DFT results

epsilon-SnCu3 (No. 59), (010) in-plane biaxial strain of -2.4%; r2SCAN; density of states within about 0.2 eV of the Fermi energy: 0.236 states/eV per atom; E_strain: 8.255 meV per atom; mean in-plane stress σ∥ (positive = tensile): -4.126 GPa
Si3CSn2 (Imm2), +1.5% biaxial strain in the (100) plane; PBEsol; V/N: 20.6 Å^3/atom
tetragonal Ba3BN3 (No. 123); HSE06 (remark: doubtful); reciprocal of the direction-averaged inverse hole effective mass: 0.554 m_0
InGaTe (P3m1); HISS+SOC; density of states within about 0.2 eV of the Fermi energy: 0.240 states/eV per atom; Fermi-surface average of vF: 8.054 10⁵ m/s
monoclinic Bi2P2Te4IBr3 (No. 8); r2SCAN+rVV10 (remark: doubtful: it includes the strain energy of another functional's geometry); energy of mixing ΔE_mix (reference states: BiPTe2I2 and BiPTe2Br2, both in space group Pm): 2.687 meV per atom
zircon-type VScO4; HSE06; calculated energy band gap: 4.14 eV [measured: optical gap = 3.49 eV (77 K, lowest band of the luminescence excitation spectrum)]
rhombohedral SrCdICl3 (No. 160); PET-OMat-S (machine-learned potential) (remark: doubtful: it relaxed to a cell whose proportions differ from the given one's by over 8%); incompressibility: 14 GPa
rhombohedral Zn4CdS4Te (No. 160); MACE-MPA-0 (machine-learned potential); elastic tensor component C44: 18.02 GPa; Hill-averaged Poisson ratio: 0.322; polycrystalline longitudinal elastic wave velocity vl: 4.287 km s⁻¹; isotropic aggregate VS: 2.196 km s⁻¹; ΘD (elastic): 257.0 K
orthorhombic AlTi2 (No. 63), cell parameters taken from V2Al; r2SCAN+D3(BJ); density of states within about 0.2 eV of the Fermi energy: 0.884 states/eV per atom; spin polarization near the Fermi level: -19.51 %; largest atomic spin magnetic moment: 0.865 Bohr magnetons
CsCl-type CoSi (Pm-3m), +4.5% shear strain between [001] and [110]; HSE06; density of states within about 0.2 eV of the Fermi energy: 0.110 states/eV per atom; spin polarization near the Fermi level: 38.78 %; largest atomic spin magnetic moment: 1.091 Bohr magnetons; E_strain: 5.799 meV per atom; shear stress τ: 3.659 GPa
Ge5SnS5Te (P3m1), -3.6% biaxial strain in the (0001) plane; LDA; V/N: 21.1 Å^3/atom
Nowotny–Juza ZnLiAs, at 3 GPa; r2SCAN; length of lattice vector a: 5.818 Å; D_calc: 4.966 g/cm3; average nearest-neighbor distance: 2.519 Å; minimum first-shell coordination distance d_min of Li: 2.519 Å; maximum first-shell bond length around lithium: 2.519 Å; volume strain εV: -4.398 % [measured: ZnLiAs (zincblende, F-43m) at ambient pressure: density = 4.58 g/cm³; ZnLiAs (C1, F-43m) at ambient pressure: a = 5.91 Å]
ScBiSbInO6 (R3), at 2 GPa; PBEsol; calculated energy band gap: 2.60 eV
ZnAlAsSe (R3m), -1% biaxial strain in the (0001) plane; GW (G0W0 from r2SCAN); calculated energy band gap: 2.72 eV
orthorhombic MgSr2Sb2 (No. 36); r2SCAN; enthalpy of formation: -1.13 eV atom⁻¹
monoclinic W3CrV8 (No. 12); PBEsol; incompressibility: 233 GPa
AgVF6 (C2/m), +2% uniaxial strain along [010]; HSE06; calculated energy band gap: 2.13 eV
hexagonal PtPdGe (No. 186); HSE06; enthalpy of formation: -0.62 eV atom⁻¹
cubic FeBa2SbO6 (No. 225); r2SCAN (remark: not the ground state); enthalpy of formation: -2.35 eV atom⁻¹
tetragonal Al2Ga3ScN6 (No. 115); PET-OMAD-S (machine-learned potential); incompressibility: 178 GPa
Sr2AuBiO6 (C2/m), +1.6% biaxial strain in the (010) plane; r2SCAN; V/N: 15.4 Å^3/atom
InAl2Te3 (C2/m); r2SCAN+D4; calculated energy band gap: 1.64 eV
monoclinic AgLa2P2O (No. 12); HSE06; calculated direct band gap: 0.636 eV; reciprocal of the direction-averaged inverse hole effective mass: 0.560 m_0
SrMgNBr (R-3m); PBEsol (remark: without LO-TO splitting); top zone-centre optical mode: 499 cm-1